- La2ScInO6 in #225: GGA-PBE volume 14.1 Å³ per atom
- ZrMn9O15 in Cm: PBE+U volume 11.1 Å³ per atom
- ordered Mg0.25Zn0.75O in #156: rigid-ion Morse (force field) volume 11.7 Å³ per atom
- cubic antiperovskite Ca3SbN, +2% uniaxial strain along [110]: PET-OMat-S (machine-learned potential) volume 23.5 Å³ per atom [experiment: unstrained Ca3SbN (Pm-3m): volume = 22.87 Å³/atom (diffraction)]
- Pd2AgSn2 in P3m1: RPBE volume 20.6 Å³ per atom
- Ag2SeBr6 in #225: r²SCAN volume 28.4 Å³ per atom
- InAl2AsSb2 in #8: GGA-PBE volume 29.7 Å³ per atom
- In2GaPSb2 in #119, +1% uniaxial strain along [001]: GGA-PBEsol volume 29.5 Å³ per atom
- Zr2MoRu3Si3 in #38, -1% uniaxial strain along [100]: GGA-PBEsol volume 14.9 Å³ per atom
- AlGa3Sb3As in #8: MACE-MPA-0 (machine-learned potential) volume 28.2 Å³ per atom
- MgCaO2 in #166, +1% biaxial strain in the (11-20) plane: CHGNet 0.3.0 (machine-learned potential) volume 12.0 Å³ per atom
- La2MoSbSe2 in #115, at 2 GPa: GGA-PBE volume 25.9 Å³ per atom
- boron nitride (BN) in #216: GFN1-xTB (tight binding) volume 5.9 Å³ per atom [experiment: volume = 5.91 Å³/atom (diffraction)]
- ordered Ge0.75Si0.25O2 in #10, +1.6% uniaxial strain along [001]: GGA-PBE volume 9.4 Å³ per atom
- GdRhB2 in #62: PBE+U volume 12.9 Å³ per atom
- Cs2SnBrI5 in I4mm: GGA-PBE volume 47.3 Å³ per atom